VFeB [P-62m] by revPBE => density of states N(E) averaged over approximately EF ± 0.2 eV 0.745 states/eV per atom, spin polarization near the Fermi level 38.79 %
GeTiO4 [P6_3] by rigid-ion Morse (force field) (remark: doubtful) => mean atomic volume 22.0 Å³/atom
TiW [Cmmm], +1.2% uniaxial strain along [001] by PBEsol+SOC => density of states N(E) averaged over approximately EF ± 0.2 eV 1.412 states/eV per atom, average Fermi velocity 3.815 10⁵ m/s
W2MoSi6 [C222], -1% [001] uniaxial strain by MACE-MPA-0 (machine-learned potential) => mean atomic volume 13.4 Å³/atom
BaSrReSnO6 [P3m1], on the lattice of BaSrMnSnO6 by PBE+U => max. atomic spin moment ms 2.007 μB
ScBAs2 [Cm] by DFT (PBE) => mean atomic volume 17.5 Å³/atom
Cs2PbZnBr6 [P4/mmm], external pressure of 1.5 GPa by DFT (PBE) => computed band-gap energy 0.79 eV
Ta10Ge3Si3 [Fmm2] by PET-OMat-S (machine-learned potential) (remark: without LO-TO splitting) => highest-frequency Γ mode without LO–TO splitting 413 cm^-1
Co2ZrTi2 [I4/mmm] by AM05 (remark: doubtful: it includes the strain energy of another functional's geometry) => heat of formation 0.04 eV atom⁻¹
Ti2GeO6 [C222], in the unit cell of Ti2SnO6 by HSE06 hybrid DFT => computed band-gap energy 4.61 eV
WMoO2S2 [P-6m2], external pressure of 6 GPa by DFT (PBE) => density of states N(E) averaged over approximately EF ± 0.2 eV 0.111 states/eV per atom
Ge8S3Se2Te3 [C2/m], external pressure of 6 GPa by r2SCAN meta-GGA => mean atomic volume 20.9 Å³/atom
Sr2HfTiO6 [P4/mmm], +1.5% [110] uniaxial strain by DFT (PBEsol) => lattice parameter a 5.688 angstrom, lattice constant c 4.021 angstrom, crystal density 6.352 g/cm³, mean nearest-neighbour (NN) spacing 2.144 angstrom, shortest Hf–X distance (X in the first shell) 2.011 angstrom, d_max from Hf to its first coordination shell 2.082 angstrom
ZrVS4 [P-3m1] by PBE+D3(BJ) => density of states N(E) averaged over approximately EF ± 0.4 eV 0.422 states/eV per atom, spin polarization near the Fermi level 68.71 %, max. atomic spin moment ms 1.112 μB
InSbPAs [Pmm2] by PET-OMat-S (machine-learned potential) => heat of formation 0.02 eV atom⁻¹
MoIrGe2 [P2_1] by rVV10 => density of states N(E) averaged over approximately EF ± 0.2 eV 0.649 states/eV per atom
Ba2Mg3MnCd4 [P4/nmm] by DFT (PBE) => magnetic moment per atom 0.39 μB per atom
PtZrS4, ultrathin sheet, in the unit cell of HfZrS4 by DFT (PBEsol) => ionization energy 6.28 eV
BaTi2SnO6 [P4/mmm] by DFT-LDA (remark: doubtful) => reciprocal of the direction-averaged inverse hole effective mass 0.826 m0
Ga4Al2PAs5 [Cm], (100) biaxial strain, ε = +1.5% by r2SCAN meta-GGA => computed band-gap energy 1.23 eV
ZnSn3O4 [P4mm], external pressure of 1.5 GPa by PET-OMAD-S+D3(BJ) (machine-learned potential) => mean atomic volume 15.3 Å³/atom
RbKCl2 [P4/mmm], +1.5% strain along [100], no Poisson relaxation by r2SCAN meta-GGA => lowest zone-center optical phonon frequency (negative if imaginary) 46.49 cm^-1, average high-frequency dielectric constant 2.227, n_avg (long-wavelength limit, mean over directions) 1.492
Mo6SnS8 [R-3], +1.6% [0001] uniaxial strain by GFN1-xTB (tight binding) => density of states N(E) averaged over approximately EF ± 0.4 eV 0.599 states/eV per atom, ΔE vs. the undeformed cell 2.423 meV atom⁻¹, applied uniaxial stress (σ > 0 for tension) 2.599 GPa
bismuth tellurium bromide [Pnma] by DFT-LDA => computed min. direct gap 1.128 eV; vs measured: BiTeBr (P3m1): smallest direct gap = 0.59 eV (absorption edge)
Ca3CdO4 [Cmmm], -0.5% [100] uniaxial strain by DFT (PBEsol) => mean atomic volume 13.4 Å³/atom
half-Heusler TiCoAs, external pressure of 5 GPa by r²SCAN+rVV10 => lowest zone-center optical phonon frequency (negative if imaginary) 270.3 cm^-1
GaAlAsSb [P3m1], (0001) biaxial strain, ε = -1.5% by rSCAN => computed band-gap energy 0.00 eV
nickel by DFT (PBE) => mean atomic volume 10.9 Å³/atom; vs measured: volume = 10.94 Å³/atom (293 K, diffraction)
elemental ruthenium [I4/mmm] by DFT (PBE) => crystal density 11.77 g/cm³, mean nearest-neighbour (NN) spacing 2.662 angstrom, lattice parameter a 3.231 angstrom, lattice constant c 2.732 angstrom, average Ru-site bond length (14 nearest neighbors) 2.834 angstrom; vs measured: Ru (hcp, P63/mmc): density = 12.2 g/cm³ (293 K)
Mg2CdZn2O5 [R3m], (10-10) biaxial strain, ε = +2.25% by DFT-LDA => average electron effective mass 0.17 m0
MgPb2TeO6 [P4/mmm], P4/mmm order with 67% unlike pairs by DFT (PBE) => energy relative to the ordered Fm-3m structure 111.4 meV atom⁻¹
Ge2TeSe [R3m], (0001) biaxial strain, ε = -3% by PBE0 => computed band-gap energy 0.48 eV